DFT results

indium mononitride (InN), +0.75% isotropic strain within the (0001) plane by LDA -> volume 15 Å³/atom [expt.: unstrained InN (P63mc): volume 15.39 Å³/atom (diffraction)]
C14H10Ga2Cl4O4 (space group P-1) by DD-RSH-CAM+SOC -> theoretical smallest direct gap 5.779 eV
AlCsS2 (space group C2/c), uniaxial strain ε = -1.5% along [010] by HSE06 -> theoretical smallest direct gap 4.546 eV, energy relative to the unstrained cell 0.435 meV/atom, uniaxial stress, positive in tension -0.267 GPa
SnTi3O8 (space group P2), uniaxial strain ε = +0.75% along [100] by r2SCANh -> theoretical band gap 3.7 eV
CrAsS4 (space group C2/m), initial structure: C2/m, variant 2 by r2SCAN+rVV10 -> density 3.709 g/cm³, mean distance to the nearest neighbour 2.371 Å, lattice constant a 12.69 Å, lattice constant b 3.394 Å, lattice constant c 5.969 Å, β of the conventional cell 117.2 °
MgCa3S4 (space group Cmmm) by GW (G₀W₀@r2SCAN) -> theoretical band gap 4.5 eV
I2Br (space group C2), +1% uniaxial strain along [100], other dimensions held by GW (G₀W₀@HSE06) (remark: doubtful: the step to a band edge, which was taken from another method's bands, may not hold here) -> theoretical smallest direct gap 3.212 eV
C3H5NTe2 (space group P-1), at 2 GPa by evGW@r2SCAN -> theoretical band gap 3.8 eV
PbHg3S2Se2 (space group Cmm2) by r²SCAN -> electron effective mass 0.34 m_e
ZnHg3Se2Te2 (space group Pmm2) by r2SCAN+SOC -> formation energy -0.3 eV/atom
MgCuRbS2 (space group Cmme) by HSE06 -> volume 25 Å³/atom
C10H10Br6IN2P (space group C2/m), at 3 GPa by LDA -> volume 13 Å³/atom